* La3GeI5 in P-1: PBEsol (remark: doubtful) hole mass (harmonic mean over directions) 0.859 m_e
* BaSrMg4Bi4 in P-3m1, +2.4% uniaxial strain along [1-100]: PBE hole mass (harmonic mean over directions) 0.070 m_e, energy relative to the unstrained cell 3.038 meV/atom, uniaxial stress, positive in tension 1.212 GPa
* scheelite-type yttrium arsenate: PBEsol hole mass (harmonic mean over directions) 1.743 m_e, shear modulus (Hill average) 73.12 GPa, Young's modulus (Hill average) 189.8 GPa, elastic constant C11 271.2 GPa, elastic constant C12 129.5 GPa
* hafnium zirconium titanium oxide (HfZr2TiO8) in Cm: PW91 hole mass (harmonic mean over directions) 3.504 m_e
* rh-indium sesquioxide, +4.5% [1-100]/[0001] shear strain: r²SCAN+D3(BJ) (remark: doubtful) hole mass (harmonic mean over directions) 1.588 m_e
* Ti2Si3C5 in R3m, (0001)-plane biaxial strain: +3%: PBE hole mass (harmonic mean over directions) 1.686 m_e, energy relative to the unstrained cell 24.80 meV/atom, mean in-plane stress, positive in tension 10.94 GPa
* ScVAs2Br2 in Pm, +1.5% uniaxial deformation along [010], cell otherwise fixed: PBE+D3(BJ) (remark: doubtful) hole mass (harmonic mean over directions) 1.963 m_e
* WMoS2Se2 in Cm, uniaxial [001] strain of +2.4%: mBJ hole mass (harmonic mean over directions) 0.708 m_e
* ordered Sn0.5Si0.5C in P3m1, P3m1 ordering, 38% unlike pairs: r²SCAN hole mass (harmonic mean over directions) 0.511 m_e
* ordered Ga0.5Al0.5N in P3m1, (0001)-plane biaxial strain: -1%: PBE hole mass (harmonic mean over directions) 0.694 m_e, energy relative to the unstrained cell 3.137 meV/atom, mean in-plane stress, positive in tension -4.426 GPa
* willemite-II Si3N4 in I-43d, +3% biaxial strain in the (001) plane: GFN1-xTB (tight binding) (remark: doubtful) hole mass (harmonic mean over directions) 2.507 m_e
* P4S5 in P21/m, +0.75% uniaxial strain along [001]: r²SCAN+D3(BJ) (remark: doubtful) hole mass (harmonic mean over directions) 2.195 m_e
* Ge2Si in P3m1: LDA hole mass (harmonic mean over directions) 0.079 m_e
* Al2Ga2SiO8 in C2/m: PBEsol hole mass (harmonic mean over directions) 3.089 m_e
* gallium aluminum nitride (GaAl2N3) in Immm, uniaxial [100] strain of +1.6%: LDA (remark: doubtful) hole mass (harmonic mean over directions) 0.703 m_e
* yttrium gallium nitride (YGaN2) in R-3m, at the lattice parameters of ScGaN2: WC hole mass (harmonic mean over directions) 0.692 m_e
* Zn7S3Se2Te2 in Imm2: PBEsol+D3(BJ) hole mass (harmonic mean over directions) 0.362 m_e
* ordered In0.4Ga0.6P in R3m: AM05 hole mass (harmonic mean over directions) 0.222 m_e
* SiO2 (silicon dioxide) in C2/c, +3% uniaxial deformation along [001], cell otherwise fixed: PBE (remark: doubtful) hole mass (harmonic mean over directions) 1.998 m_e
* barium zirconium titanium oxide (Ba2ZrTiO6) in P4/mmm: PBEsol hole mass (harmonic mean over directions) 1.222 m_e
* strontium aluminum zirconium oxide (SrAl2ZrO6) in Imm2, (001)-plane biaxial strain: +0.8%: RPBE (remark: doubtful) hole mass (harmonic mean over directions) 1.311 m_e
* Mg3Zn2CdS3Se3 in P31m, uniaxial [0001] strain of +2.4%: PBEsol+U hole mass (harmonic mean over directions) 0.359 m_e
* ZrSi5N8 in Pm: PBEsol hole mass (harmonic mean over directions) 1.199 m_e
* copper indium aluminum oxide (Cu2InAlO4) in C2/m, uniaxial [010] strain of +0.8%: LDA (remark: doubtful) hole mass (harmonic mean over directions) 2.734 m_e
* Mg2ZnO3 in C2/m, -3% biaxial strain in the (010) plane: PBE hole mass (harmonic mean over directions) 1.348 m_e, energy relative to the unstrained cell 19.86 meV/atom, mean in-plane stress, positive in tension -11.01 GPa
* wurtzite cadmium selenide in P6_3mc: r²SCAN hole mass (harmonic mean over directions) 0.268 m_e, shear modulus (Hill average) 15.08 GPa, Young's modulus (Hill average) 41.24 GPa, elastic constant C11 72.94 GPa, elastic constant C12 44.41 GPa; vs lab value: hole mass = 0.6 m_e (density-of-states), shear modulus = 15.3 GPa, Young's modulus = 42 GPa, C11 = 74 GPa (single crystal, 298 K), C12 = 45.2 GPa
* strontium titanium tin oxide (Sr2TiSnO6) in P4/mmm: PBEsol (remark: doubtful) hole mass (harmonic mean over directions) 1.065 m_e
* ordered Ge0.125Si0.875 in Amm2, ε_biax = +1% in the (100) plane, all other strains zero: optB86b-vdW hole mass (harmonic mean over directions) 0.196 m_e
* indium gallium aluminum nitride (InGa4Al3N8) in Cm, uniaxial [001] strain of +3%: r²SCAN (remark: doubtful) hole mass (harmonic mean over directions) 0.685 m_e
* ordered ZnS0.5Se0.5 in P3m1, uniaxial [0001] strain of +1%: PW91 hole mass (harmonic mean over directions) 0.354 m_e
* LuScSi2O7 in C2, (001)-plane biaxial strain: -3%: PBEsol (remark: doubtful) hole mass (harmonic mean over directions) 3.008 m_e
* kesterite-type MgCu2SnS4: optB88-vdW hole mass (harmonic mean over directions) 0.296 m_e